Computed values

LiZnP (F-43m) by DFT-PBEsol -> calculated widest gap near the Fermi level 1.151 eV, calculated gap between filled and empty levels 1.151 eV [experiment: band gap = 2.04 eV (half-Heusler)]
GaAl₂AsSb₂ (P3m1, trigonal) by PBE+D3(BJ) -> calculated widest gap near the Fermi level 0.215 eV, calculated gap between filled and empty levels 0.215 eV
Rb₂KAlF₆ (Fm-3m, cubic), potassium-site sodium, 1 in every 4 substituted by r²SCAN+D3(BJ) -> calculated widest gap near the Fermi level 7.807 eV, calculated gap between filled and empty levels 7.807 eV
B1 aluminium nitride by rSCAN -> calculated widest gap near the Fermi level 5.404 eV, calculated gap between filled and empty levels 5.404 eV [experiment: AlN (phase not stated): band gap = 6.2 eV (extrapolated to 0 K, Varshni fit)]
ordered GaP₀.₂As₀.₈ (I-4, tetragonal) by DFT-PBEsol -> calculated widest gap near the Fermi level 0.962 eV, calculated gap between filled and empty levels 0.962 eV [experiment: GaP0.2As0.8 (alloy, F-43m): band gap = 1.67 eV (polycrystal, 1e+17 carriers per cm³, 300 K, direct, electroreflectance)]
ordered Ge₀.₂₅Si₀.₇₅O₂ (C2, monoclinic), silicon-site aluminum (site 2 of 2), 1 in every 6 substituted by DFT-PBE -> calculated widest gap near the Fermi level 4.551 eV, calculated gap between filled and empty levels 0.016 eV
ordered Zr₀.₅Ti₀.₅S₂ (Pmmn, orthorhombic) by HSEsol -> calculated widest gap near the Fermi level 1.409 eV, calculated gap between filled and empty levels 1.409 eV
ordered Si₂.₅Ge₀.₅N₄ (Pm, monoclinic), neutral nitrogen monovacancy (site 5 of 8), calculated in a cell of 28 atoms by DFT-PBE -> calculated widest gap near the Fermi level 1.093 eV, calculated gap between filled and empty levels 0.000 eV
corundum-type In2O3 (R-3c) by HSE06@PBE -> calculated widest gap near the Fermi level 2.640 eV, calculated gap between filled and empty levels 2.640 eV [experiment: band gap = 3.0 eV (corundum type, approximate)]
ordered KTa₀.₅Nb₀.₅O₃ (Pm, monoclinic) by DFT-PBEsol -> calculated widest gap near the Fermi level 1.818 eV, calculated gap between filled and empty levels 1.818 eV [experiment: KTa0.5Nb0.5O3 (alloy): band gap = 3.6 eV]
ordered Hf₀.₅Zr₀.₅SiO₄ (P-4m2, tetragonal), oxygen-site nitrogen (site 1 of 4), dopant: N, 6.25% by DFT-PBEsol (remark: doubtful) -> calculated widest gap near the Fermi level 1.656 eV
ZnAlInSe₄ (I-4, tetragonal), neutral aluminum on the indium site, calculated in a cell of 35 atoms by HSEsol -> calculated widest gap near the Fermi level 2.602 eV, calculated gap between filled and empty levels 2.602 eV
ZnSiO₃ (zinc metasilicate) (C2/m, monoclinic) by PBE0 -> calculated widest gap near the Fermi level 5.808 eV, calculated gap between filled and empty levels 5.808 eV
CdAlGaS4 (P2), Hg substituting for Cd (site 2 of 2), 1 in 4 by WC -> calculated widest gap near the Fermi level 2.147 eV, calculated gap between filled and empty levels 2.147 eV
TiSiC₂ (P3m1, trigonal), carbon-site nitrogen (site 4 of 6), 1 in every 18 substituted by DFT-PBE -> calculated widest gap near the Fermi level 0.625 eV, calculated gap between filled and empty levels 0.000 eV
GeBi₄Te₇ (P-3m1, trigonal), neutral tellurium monovacancy (site 1 of 4), calculated in a cell of 36 atoms by rVV10 -> calculated widest gap near the Fermi level 0.425 eV, calculated gap between filled and empty levels 0.425 eV [experiment: undoped GeBi4Te7 (P-3m1): band gap = 0.22 eV (0 K, intrinsic conductivity against temperature)]